Calculated properties

At the vdW-DF2 level, fluorite-type NiSi$_2$ (+3% uniaxial strain along [110]) (remark: without LO-TO splitting) shows a highest phonon wavenumber at q = 0 (without LO–TO splitting) of 279 cm⁻¹.
At the AM05 level, MnHfF$_6$ (Fm$\bar{3}$m) (remark: without LO-TO splitting) shows a highest phonon wavenumber at q = 0 (without LO–TO splitting) of 649 cm⁻¹.
According to HSE06, Ba$_2$CoSn (R3m) (remark: without LO-TO splitting) has a highest phonon wavenumber at q = 0 (without LO–TO splitting) of 147 cm⁻¹.
According to r²SCAN, RbKSe (P4$_2$/mmc) (remark: without LO-TO splitting) has a highest phonon wavenumber at q = 0 (without LO–TO splitting) of 131 cm⁻¹.
At the PET-OMat-S (machine-learned potential) level, ZrV$_2$N$_3$ (P4/mmm) (remark: without LO-TO splitting) shows a highest phonon wavenumber at q = 0 (without LO–TO splitting) of 643 cm⁻¹.
According to LDA, Ir$_2$InGa (P4/mmm) (remark: without LO-TO splitting) has a highest phonon wavenumber at q = 0 (without LO–TO splitting) of 228 cm⁻¹.
At the HSE06 level, BeHgMnTe$_3$ (Imm2) (remark: not the ground state; without LO-TO splitting) shows a highest phonon wavenumber at q = 0 (without LO–TO splitting) of 437 cm⁻¹.
At the SevenNet-0 (machine-learned potential) level, SbSeO (I4/mmm) (remark: without LO-TO splitting) shows a highest phonon wavenumber at q = 0 (without LO–TO splitting) of 326 cm⁻¹.
At the GFN1-xTB (tight binding) level, SnGe (P3m1) (remark: without LO-TO splitting) shows a highest phonon wavenumber at q = 0 (without LO–TO splitting) of 240 cm⁻¹.
At the PET-MAD-S 1.6 (machine-learned potential) level, In$_2$GaAsPSb (Cm) (remark: without LO-TO splitting) shows a highest phonon wavenumber at q = 0 (without LO–TO splitting) of 335 cm⁻¹.
According to GGA-PBEsol, AlSb (remark: without LO-TO splitting) has a highest phonon wavenumber at q = 0 (without LO–TO splitting) of 312 cm⁻¹. Experiment gives it a highest zone-centre phonon of 319 cm⁻¹ (infrared reststrahlen reflectivity).
At the SevenNet-0 (machine-learned potential) level, VPd$_3$ (Pm$\bar{3}$m) (+2.4% biaxial strain in the (111) plane) (remark: not the ground state; without LO-TO splitting) shows a highest phonon wavenumber at q = 0 (without LO–TO splitting) of 178 cm⁻¹.
At the HSE06 level, TaNbCu3Al3 (P4mm) (+3% biaxial strain in the (001) plane) (remark: without LO-TO splitting) shows a highest phonon wavenumber at q = 0 (without LO–TO splitting) of 307 cm⁻¹.
At the GGA-PBEsol level, LaHgPO (P4/nmm) (remark: without LO-TO splitting) shows a highest phonon wavenumber at q = 0 (without LO–TO splitting) of 401 cm⁻¹.
At the PET-OMat-S (machine-learned potential) level, La$_6$As$_2$Se$_3$S (C2) (on the lattice of La6P2Se3S) (remark: without LO-TO splitting) shows a highest phonon wavenumber at q = 0 (without LO–TO splitting) of 228 cm⁻¹.
At the r²SCAN+D3(BJ) level, Sn$_4$S$_5$Te$_3$ (P3m1) (remark: without LO-TO splitting) shows a highest phonon wavenumber at q = 0 (without LO–TO splitting) of 325 cm⁻¹.